PET-OMat-S (machine-learned potential) predicts that Mg₃CoO₆ (R3̄) has a GH of 36.16 GPa, a Young's modulus E in the Hill approximation of 98.29 GPa, a single-crystal elastic constant C11 of 161.3 GPa, a single-crystal elastic constant C12 of 96.38 GPa, a single-crystal elastic constant C13 of 86.84 GPa and a single-crystal elastic constant C33 of 182.3 GPa.
HSEsol predicts that NbPt (Pmma) has a DOS within ~0.2 eV of EF of 0.537 states/eV per atom and a mean Fermi velocity ⟨vF⟩ of 7.151 10⁵ m/s.
LDA predicts that Ca₂RhZnO₆ (C2/m) has a DOS within ~0.2 eV of EF of 0.613 states/eV per atom, a spin polarisation near the Fermi level of -2.47 % and a largest atomic spin magnetic moment of 0.779 μB.
PBEsol predicts that Zr₃Pb₃C₄Ge₂ (Pmm2) has a volume per atom of 20.5 Å³ per atom.
HSE06 gives Ti₄Fe₅Ga (P4/mmm) (remark: doubtful: it includes the strain energy of another functional's geometry) an E_form of 0.06 eV atom⁻¹.
HSE06 predicts that ordered Mg₀.₂₅Cd₀.₇₅Te (I4̄2m) (-0.75% biaxial strain in the (110) plane) has a (110) out-of-plane strain of 0.681 %.
PBEsol0 gives Hf₃S₅Se (Cm) (+2.25% shear strain between [010] and [100]) a calculated direct band gap of 2.495 eV. Measurements on unstrained Hf3S5Se (alloy, P-3m1) find a band gap of 1.73 eV (300 K, optical absorption edge).
r²SCAN predicts that Ti₃Pt₂Ni (P2₁/m) (remark: doubtful: it relaxed to a cell whose proportions differ from the given one's by over 8%) has a DOS within ~0.4 eV of EF of 0.770 states/eV per atom, a GH of 47.46 GPa, a Young's modulus E in the Hill approximation of 130.0 GPa, a νH of 0.370, a vL (polycrystal) of 4.617 km/s and a transverse sound velocity vt of the polycrystalline aggregate of 2.100 km/s.
PBEsol predicts that PoSe₃ (Im3̄m) (+1.5% biaxial strain in the (001) plane) has a DOS within ~0.2 eV of EF of 0.585 states/eV per atom, a mean Fermi velocity ⟨vF⟩ of 12.25 10⁵ m/s and a direction-averaged in-plane stress σip (positive for tension) of 2.099 GPa.
HSE06+D3(BJ) gives SiS2 (P63/mmc) a calculated VBM–CBM gap of 0.46 eV.
HISS predicts that MnFe2Cd (P4/mmm) has a volume per atom of 16.3 Å³ per atom.
HSE06 predicts that TiPtAl₂ (P4/mmm) has a calculated VBM–CBM gap of 0.00 eV.
r²SCAN gives TaNi2Pd (Pmmn) a calculated VBM–CBM gap of 0.00 eV.
r²SCAN predicts that Ta4CrFe3 (P4/mmm) has a magnetic moment of 0.41 μB per atom.
PBEsol predicts that CsAuO (Cmcm) (remark: doubtful) has a mh* (harmonic average over directions) of 1.845 m_e.
RPA@r²SCAN gives Al₃PO₇ (R3m) an E_form of -3.11 eV atom⁻¹.
PBEsol predicts that BaSc₄O₇ (Pmn2₁) (on the lattice of BaGa4O7) has a calculated direct band gap of 4.285 eV.
PBEsol+D3(BJ) gives Au₃NO₃Se (R3c) (remark: doubtful: it includes the strain energy of another functional's geometry) an E_form of 0.21 eV atom⁻¹.
r²SCAN+D3(BJ) predicts that CsAg2PS4 (I-42m) has a volume per atom of 23.8 Å³ per atom.
LDA (VWN) predicts that Zr₂Ti₂Hg (Cmmm) has a DOS within ~0.2 eV of EF of 1.239 states/eV per atom.
PBEsol gives a sheet of Ge2SeTe (+1.5% uniaxial strain along a shortest lattice vector) a unit-cell parameter a of 4.116 Å, a b of 4.158 Å, a mean NN distance of 2.599 Å, a z_max − z_min of the atomic positions of 2.840 Å, a smallest first-neighbour distance of tellurium of 2.715 Å and a longest Te–X distance (X = first-shell neighbor) of 2.839 Å.
PET-OMat-S (machine-learned potential) predicts that ordered Sr₀.₅Ca₀.₅CuO₂ (I4/mmm) has a volume per atom of 12.8 Å³ per atom.
HSE06+D3 predicts that C22H24S2 (P-1) (at 2 GPa) has a longest H–X distance (X = first-shell neighbor) of 1.095 Å and a volume change of -11.89 %.
r²SCAN gives H8Co3P2O12 (P21/c) a lowest zone-center optical phonon frequency (negative if imaginary) of 75.61 cm^-1.
PET-OMat-S (machine-learned potential) gives MgHg₅S₂Te₄ (P3m1) (remark: without LO-TO splitting) a highest optical phonon frequency at Γ of 260 cm^-1.
vdW-DF gives LaFeAl4 (Pmma) (remark: doubtful: it includes the strain energy of another functional's geometry) an E_form of -0.43 eV atom⁻¹.
PBEsol predicts that BeCdHgSe₃ (P3m1) (-0.5% biaxial strain in the (0001) plane) has a volume per atom of 24.4 Å³ per atom.
HSE06 predicts that A15 trimolybdenum silicide (Pm3̄n) (+3% biaxial strain in the (001) plane) has a calculated VBM–CBM gap of 0.00 eV. Experiment gives unstrained Mo3Si (Pm-3n) a band gap of 0 eV (a metal, no gap).
HSE06 gives SrCd₂YTe₄ (Imma) (Imma order with 46% unlike pairs) (remark: doubtful: it includes the strain energy of another functional's geometry) a relative energy vs. P2/m ordering of -0.152 meV atom⁻¹.
SCAN+rVV10 predicts that Nb₂Ru (I4/mmm) has an E_form of -0.25 eV atom⁻¹.
HSE06 predicts that ordered Ga₁.₅Al₀.₅NAs (Pm) (+2% biaxial strain in the (001) plane) has a DOS within ~0.2 eV of EF of 0.008 states/eV per atom.
r²SCAN gives Mg₇MnO₈ (P4/mmm) (+1% uniaxial strain along [110]) a strain averaged over the two transverse directions of -0.194 %.